{"compound": "cubic SrTiO3", "method": "DFT (PBE)", "atomic volume [Å3/atom]": 12, "measured": "volume = 11.85 Å³/atom (diffraction)"}
{"compound": "CuGaSSe", "space_group": "Cc", "method": "DFT (PBEsol)", "atomic volume [Å3/atom]": 20}
{"compound": "wurtzite GaP", "system": "+1.5% biaxial strain in the (0001) plane", "method": "PBE+D3", "atomic volume [Å3/atom]": 21, "measured": "unstrained GaP (F-43m): volume = 20.24 Å³/atom (diffraction)"}
{"compound": "Sn2SSe3", "space_group": "No. 164", "system": "P-3m1 order with 12% unlike pairs", "method": "PET-MAD-S 1.6+D3(BJ) (machine-learned potential)", "atomic volume [Å3/atom]": 25}
{"compound": "CaY", "space_group": "Pm-3m", "system": "-3% uniaxial strain along [110]", "method": "DFT (r2SCAN)", "atomic volume [Å3/atom]": 36}
{"compound": "KLaSn2O6", "space_group": "No. 121", "method": "DFT (LDA)", "atomic volume [Å3/atom]": 13}
{"compound": "Ba2SrTi3O9", "space_group": "No. 65", "system": "-0.5% biaxial strain in the (001) plane", "method": "MACE-MPA-0 (machine-learned potential)", "atomic volume [Å3/atom]": 13}
{"compound": "GeSi15", "space_group": "No. 38", "method": "CHGNet 0.3.0 (machine-learned potential)", "atomic volume [Å3/atom]": 21}
{"compound": "Ni8CN", "space_group": "No. 225", "method": "MACE-MPA-0 (machine-learned potential)", "atomic volume [Å3/atom]": 10}
{"compound": "ZrSi5N8", "space_group": "No. 216", "method": "WC", "atomic volume [Å3/atom]": 9}
{"compound": "ScGa2AlN4", "space_group": "No. 111", "system": "-0.5% biaxial strain in the (001) plane", "method": "PET-OMAD-S (machine-learned potential)", "atomic volume [Å3/atom]": 12}
{"compound": "CuAlTi2O6", "space_group": "No. 146", "method": "r2SCAN+D3(BJ)-ATM", "atomic volume [Å3/atom]": 10}
{"compound": "Cd2SnGeO6", "space_group": "No. 146", "method": "MACE-MPA-0 (machine-learned potential)", "atomic volume [Å3/atom]": 12}
{"compound": "Ca3LaPb8", "space_group": "No. 115", "method": "PET-OMat-S (machine-learned potential)", "atomic volume [Å3/atom]": 35}
{"compound": "MgGa2SiO6", "space_group": "No. 187", "system": "at 3 GPa", "method": "DFT (PBEsol)", "atomic volume [Å3/atom]": 10}
{"compound": "bcc Co", "method": "DFT (r2SCAN)", "atomic volume [Å3/atom]": 11, "measured": "Co (Fm-3m): volume = 11.17 Å³/atom (diffraction)"}
{"compound": "1T'-MoTe2", "method": "r2SCAN+D3(BJ)", "atomic volume [Å3/atom]": 26, "measured": "MoTe2 (P63/mmc): volume = 24.96 Å³/atom (diffraction)"}
{"compound": "ZrTi2N3", "space_group": "Immm", "system": "-3% uniaxial strain along [010]", "method": "DFT (PBE)", "atomic volume [Å3/atom]": 10}
{"compound": "B2 PdAl", "space_group": "Pm-3m", "method": "DFT (r2SCAN)", "atomic volume [Å3/atom]": 14}
{"compound": "TiGe3O8", "space_group": "No. 12", "system": "-1% biaxial strain in the (010) plane", "method": "DFT (r2SCAN)", "atomic volume [Å3/atom]": 10}
{"compound": "PbZrO3", "space_group": "No. 99", "method": "DFT (PBEsol)", "atomic volume [Å3/atom]": 14, "measured": "PbZrO3 (Pbam): volume = 14.25 Å³/atom (300 K, diffraction)"}
{"compound": "RuCoNiPdSi8", "space_group": "No. 160", "method": "PET-OMat-S (machine-learned potential)", "atomic volume [Å3/atom]": 14}
{"compound": "FeCoNi2", "space_group": "No. 166", "system": "-1% biaxial strain in the (0001) plane", "method": "EAM (force field)", "atomic volume [Å3/atom]": 11}
{"compound": "MgZnSiSe4", "space_group": "No. 12", "method": "SevenNet-0 (machine-learned potential)", "atomic volume [Å3/atom]": 25}
{"compound": "HfZr", "space_group": "No. 221", "method": "DFT (PBEsol)", "atomic volume [Å3/atom]": 21}
{"compound": "NiAs-type NiBi", "space_group": "P63/mmc", "method": "r2SCAN+SOC", "atomic volume [Å3/atom]": 19}
{"compound": "Hf3SnO8", "space_group": "No. 38", "method": "DFT (PBE)", "atomic volume [Å3/atom]": 11}
{"compound": "Au4BN2Cl", "space_group": "No. 123", "method": "DFT (PBEsol)", "atomic volume [Å3/atom]": 15}
{"compound": "rock-salt InAs", "space_group": "No. 225", "method": "GFN1-xTB (tight binding)", "atomic volume [Å3/atom]": 19, "measured": "InAs (F-43m): volume = 27.79 Å³/atom (diffraction)"}
{"compound": "ilmenite-type MnSnO3", "system": "+3% biaxial strain in the (0001) plane", "method": "PET-OMat-S (machine-learned potential)", "atomic volume [Å3/atom]": 13, "measured": "unstrained MnSnO3 (R-3): volume = 12.02 Å³/atom (diffraction)"}
{"compound": "WC-type MoP", "method": "DFT (PBE)", "atomic volume [Å3/atom]": 15, "measured": "volume = 14.35 Å³/atom (diffraction)"}
{"compound": "Nb3RuCN2", "space_group": "I4mm", "method": "DFT (PBE)", "atomic volume [Å3/atom]": 12}